DFT results

With PBEsol, we obtain for In4HfO8 (C2/m) a calculated bandgap of 1.60 eV.

With PBEsol, we obtain for Ca4H6BrCl (C2/m) a lowest ω_opt(Γ) (< 0 if imaginary) of 98.37 cm^-1, a direction-averaged optical dielectric constant of 5.066 and a zero-frequency electronic refractive index (directional average) of 2.251.

With r2SCAN, we obtain for MoSnPb (Ima2) a ρ_calc of 10.73 g/cm3, a mean nearest-neighbour distance of 2.865 angstrom, a cell length a of 5.465 angstrom, a lattice parameter b of 6.915 angstrom, a lattice constant c of 6.908 angstrom and a mean interatomic distance between tin and its 15 nearest neighbouring atoms of 3.338 angstrom.

Experimentally, Hf2Ni (I4/mcm) has a volume of 17.95 Å³/atom (diffraction). With HSE06, we obtain for Hf2Ni (I4/mcm) a cell volume per atom of 18.0 Å3/atom.

With PET-OMat-S (machine-learned potential), we obtain for IrNiIn4 (P4/mmm) (constrained to the IrNiSn4 lattice) (remark: without LO-TO splitting) a top zone-centre optical mode of 164 cm^-1.

Calculations on ordered In0.75Al0.25N (Pm) with GW (G₀W₀@HSE06) yield a calculated direct band gap of 1.550 eV.

Calculations on Sn3Si2 (I41/amd) with PBEsol yield a cell volume per atom of 28.2 Å3/atom.

Calculations on Bi3SbSeTe5 (Cm) with SevenNet-0+D3(BJ) (machine-learned potential) yield an E_f of -0.26 eV per atom.

With PBEsol, we obtain for CoNi2InSb (P3m1) an electron-phonon resistivity at 300 K of 16.1 μΩ-cm.

Calculations on RbCeS2 (R-3m) (uniaxial [1-100] strain of +2.4%) with PBEsol+SOC yield a max. atomic spin moment ms of 0.875 μ_B and a maximum on-site orbital magnetic moment (absolute value) of 0.703 μ_B.

With PBEsol, we obtain for YbNi4Cd (F-43m) a lowest ω_opt(Γ) (< 0 if imaginary) of 127.9 cm^-1.

Calculations on TaRu3 (I4/mmm) with MACE-MPA-0 (machine-learned potential) yield an E_f of -0.15 eV per atom.

Calculations on Ag3Ga (Pm-3m) with HSE06 (remark: doubtful: the k-mesh, or the interpolation on it, may be too coarse) yield a D(E) averaged from about 0.2 eV below to about 0.2 eV above EF of 0.267 states/eV per atom and an average electron speed at the Fermi level of 12.77 10⁵ m/s.

Calculations on ordered AlP0.25As0.25Sb0.5 (P-4m2) with HSE06 yield a calculated direct band gap of 1.294 eV and a hole conductivity effective mass (directional harmonic mean) of 0.238 m_0.

With B1WC, we obtain for ordered Mg0.5Hg0.25Zn0.25Te (Pmm2) (constrained to the Cd2HgZnTe4 lattice) a calculated bandgap of 1.85 eV.

Calculations on CaTi2O5 (C2) with HSE06 yield a cell volume per atom of 11.8 Å3/atom.

Calculations on CsRbLi4Cl6 (C2/m) with PBEsol+D3(BJ) yield a cell volume per atom of 22.1 Å3/atom.

Calculations on TiPtGe (P-62m) with PET-MAD-S 1.6 (machine-learned potential) yield a Hill-averaged shear modulus GH of 53.15 GPa, a modulus of elasticity (Hill average) of 144.2 GPa, an elastic modulus C11 of 246.1 GPa, an elastic modulus C12 of 137.3 GPa, an elastic modulus C13 of 135.2 GPa and an elastic modulus C33 of 204.6 GPa.

With HSE06, we obtain for YZrIn (P63/mmc) a calculated bandgap of 0.00 eV.

With AM05, we obtain for HfTaWMo (Cmm2) an E_f of 0.05 eV per atom.

With HSE06, we obtain for Mg3CdO4 (P4/mmm) (on the lattice of Mg3ZnO4) a calculated bandgap of 3.32 eV.

Calculations on Y4Zr4PbSb3 (I4mm) with r2SCAN yield a D(E) averaged from about 0.4 eV below to about 0.4 eV above EF of 0.757 states/eV per atom, a highest Γ-point phonon frequency of the simulation cell of 230.0 cm^-1 and an alloy formation enthalpy from the P4/nmm parent compounds YZrPb and YZrSb of 0.227 meV/atom.

Calculations on ordered Cd0.4Zn0.6S0.8Se0.2 (I-4m2) with LDA yield a calculated bandgap of 1.20 eV.

Calculations on La2PdZnAs2O2 (P-4m2) (under uniaxial strain of +1.6% in the [100] direction, other dimensions fixed) with HSEsol+SOC yield a D(E) averaged from about 0.2 eV below to about 0.2 eV above EF of 0.335 states/eV per atom, an E(ε) − E(0) of 2.356 meV/atom and a uniaxial stress (tension positive) of 2.561 GPa.